LAK run on NbSiC2 (R3m), neutral Si-on-C antisite (next to 3 Nb and 1 Si), 28-atom cell, from the pure elements (remark: doubtful: it includes the strain energy of another functional's geometry) finished: defect formation energy = 2.88 eV
r2SCAN run on B1 ScS finished: average volume per atom = 17.7 Å3/atom [experiment: volume 17.23 Å³/atom (diffraction)]
PBE run on Na2LiGa3S3Se3 (P31m) finished: average electron effective mass = 0.45 m_e
PBE run on Ti1 V2 W1 (Fm-3m, no. 225), (110) surface plane, t_film = 4.3 Å finished: average DOS within approximately ±0.2 eV of the Fermi level = 1.675 states/eV per atom
PBEsol run on SnSe2, sheet finished: E_vac − E_VBM = 5.98 eV
PBEsol run on Ba1 O3 Zr1 (Imma, no. 74) finished: enthalpy of formation = -3.40 eV atom⁻¹ [experiment: Ba1 O3 Zr1 (Pm-3m): formation enthalpy -423.2 kcal/mol (298 K)]
PBE run on B2 Co1 Fe1 (Pmc2_1, no. 26), (010) surface plane, t_film = 7.9 Å finished: mean nearest-neighbour (NN) spacing = 1.907 Å, film thickness measured between the outermost atomic centers = 6.810 Å, minimum nearest-neighbour distance = 1.676 Å
PBE run on Al1 Co1 Li2 O4 (C2/m, no. 12) finished: enthalpy of formation = -2.11 eV atom⁻¹
r2SCAN run on SnGe4Si (C2), neutral Sn vacancy, 24-atom cell finished: computed HOMO-LUMO energy gap ΔEHL = 0.000 eV
SevenNet-0 (machine-learned potential) run on N1 Ta1 (P6_3/mmc, no. 194) finished: average volume per atom = 10.9 Å3/atom [experiment: volume 9.89 Å³/atom (diffraction)]
PBE run on Ni3Sn (P63/mmc), (0001) surface, 10.5 Å film (remark: doubtful: it includes the strain energy of another functional's geometry) finished: surface energy per unit area = 1.31 J m-2
PBEsol run on Ga1 Ni2 Zn1 (P4/mmm, no. 123) finished: softest optical mode frequency at q = 0 (negative if unstable) = 165.7 cm-1
PBE+D3(BJ) run on Hf3 Se8 Sn1 (P-3m1, no. 164), 2D form, 1L nanosheet finished: average DOS within approximately ±0.2 eV of the Fermi level = 0.127 states/eV per atom
PBE+D3(BJ) run on In2TeSe (R3m), sheet, 3 layers finished: mean nearest-neighbour (NN) spacing = 2.755 Å, height difference Δz between the highest and lowest atoms = 22.42 Å, mean spacing of neighbouring layers = 8.472 Å
optB88-vdW run on N2 Sc1 Ti1 (P4/mmm, no. 123), Al replacing Sc, substitution level 1/8 (remark: doubtful: it includes the strain energy of another functional's geometry) finished: substitution energy = 1.95 eV
PBEsol run on L10 FePt (P4/mmm, no. 123), (101) surface plane, t_film = 10.9 Å finished: WF = 5.18 eV
PBE run on Li4 S1 Se1 (R-3m, no. 166) finished: stiffness matrix element C13 = 17.89 GPa, stiffness matrix element C33 = 78.61 GPa, stiffness matrix element C44 = 28.79 GPa, Poisson's ratio νH in the Hill approximation = 0.196, longitudinal wave velocity of the polycrystalline aggregate = 5.806 km s⁻¹, polycrystalline transverse sound velocity = 3.572 km s⁻¹
SevenNet-l3i5 (machine-learned potential) run on Co12 Fe1 Ir1 (R-3, no. 148) finished: stiffness matrix element C44 = 68.43 GPa, maximum phonon frequency at Γ (simulation cell) = 282.8 cm-1, excess enthalpy over a mechanical mixture of R-3 IrCo6 and R-3 FeCo6 = 28.71 meV per atom, Poisson's ratio νH in the Hill approximation = 0.259, longitudinal wave velocity of the polycrystalline aggregate = 4.938 km s⁻¹, polycrystalline transverse sound velocity = 2.817 km s⁻¹
LDA run on Pd1 Se6 Ta2 (C2/m, no. 12), 2D form, 2L finished: WF = 5.45 eV
HSE06@PBE run on Mg1 Pb1 S1 Se1 (R3m, no. 160), (11-20) surface plane, t_film = 4.0 Å finished: E_vac − E_VBM = 5.91 eV
PBEsol run on S1 Se1 Zn2 (P3m1, no. 156) finished: a-axis length = 3.878 Å, c-axis lattice parameter = 6.375 Å, ρ = 4.836 g cm⁻³, mean nearest-neighbour (NN) spacing = 2.350 Å, minimum nearest-neighbour distance = 2.319 Å
PBEsol run on Cr1 N2 Ta1 (Cm, no. 8), (010) surface plane, t_film = 6.2 Å (remark: not the ground state) finished: average DOS within approximately ±0.2 eV of the Fermi level = 0.567 states/eV per atom, spin polarization P close to the Fermi level = -7.22 %, maximum site-projected spin moment = 1.697 μ_B
LDA run on N3 Nb1 Ta2 (Ima2, no. 46), (010) surface plane, t_film = 4.5 Å finished: surface energy per unit area = 3.79 J m-2
PBE+D4 run on Al3 In1 O6 (R3, no. 146), neutral vacant In site, simulation box of 40 atoms finished: total magnetic moment per cell = 3 μ_B, maximum site-projected spin moment = 0.561 μ_B
r2SCAN run on rhombohedral Bi (R-3m), (11-20) surface, 11.5 Å film finished: WF = 4.32 eV [experiment: Bi (α-As type, R-3m): work function 4.3 eV]
LDA run on WMoSe2S2 (P3m1) finished: computed largest energy gap near the Fermi level = 0.547 eV, computed HOMO-LUMO energy gap ΔEHL = 0.547 eV [experiment: WMoSe2S2 (alloy, P63/mmc): optical gap 1.74 eV (nanostructure, UV-Vis absorbance)]
SevenNet-l3i5 (machine-learned potential) run on Al1 As3 Ga1 In1 (P3m1, no. 156), neutral Al antisite on the In site, pure-element reservoirs, 24-atom supercell finished: defect formation energy = -0.69 eV
PBE+D3(BJ) run on β-V2O5 (P2_1/m, no. 11), 2D form, 2L finished: computed band gap Eg = 1.56 eV [experiment: bulk V2O5 (layered bulk V2O5, Pmmn): optical gap 2.35 eV (optical measurement from earlier literature)]
PBEsol run on MoPt (Pmma), (001) surface, 14.7 Å film finished: mean nearest-neighbour (NN) spacing = 2.700 Å, film thickness measured between the outermost atomic centers = 12.84 Å, minimum nearest-neighbour distance = 2.675 Å
SevenNet-l3i5+D3(BJ) (machine-learned potential) run on Hf1 O4 Zr1 (I4_1/a, no. 88), neutral Zr antisite on the Hf site, pure-element reservoirs, 24-atom supercell finished: defect formation energy = 0.61 eV
revPBE+D3(BJ) run on Ge2 N8 Si1 Sn3 (Pm, no. 6), C replacing N (site 8 of 8), x_C = 12.5% finished: computed largest energy gap near the Fermi level = 0.409 eV, computed HOMO-LUMO energy gap ΔEHL = 0.000 eV
PBE+D3(BJ) run on S1 Te1 W1 (P-3m1, no. 164), As replacing Te, -2.25% biaxial strain in the (0001) plane (indexed on the ordered cell), 1 in 8 finished: computed largest energy gap near the Fermi level = 0.227 eV, computed HOMO-LUMO energy gap ΔEHL = 0.000 eV